Cs2KTeH (P4/mmm) was studied in DFT (PBEsol), where its density equals 3.983 g/cm³, its mean distance to the nearest neighbour equals 3.035 Å, its mean distance from K to its 2 nearest neighbours equals 2.728 Å and its mean distance from Cs to its 2 nearest neighbours equals 2.878 Å. the MgAl7 (11-20) surface (R-3m) (thickness t = 4.3 Å) was studied in DFT (PBEsol), where its surface energy equals 1.0 J/m2. B2 LiAg was studied in DFT (r2SCAN), where its volume equals 15 Å³/atom. Measurements on LiAg (Pm-3m) find a volume of 15.90 Å³/atom (diffraction). the Hf2TiC3 (0 1 0) surface (Immm) (thickness t = 9.0 Å) was studied in DFT (PBE) (remark: doubtful: it includes the strain energy of another functional's geometry), where its surface energy equals 1.6 J/m2. Within DFT (PBEsol), a (100) thin film of Ti2Mo3 (t_film ≈ 13 Å, surface ∥ parent {211}_cubic) is found to have a density of states within about 0.2 eV of the Fermi level of 1.159 states/eV per atom. Within MACE-MPA-0 (machine-learned potential), PbSnS2 (Pmc21) is found to have a volume of 27 Å³/atom. Within PET-OMat-S+D3(BJ) (machine-learned potential), WSSe (P3m1) is found to have a volume of 19 Å³/atom. Within r²SCAN+D3(BJ)-ATM, LaS (I4/mmm) is found to have a volume of 25 Å³/atom. Experiment gives LaS (Fm-3m) a volume of 25.08 Å³/atom (diffraction).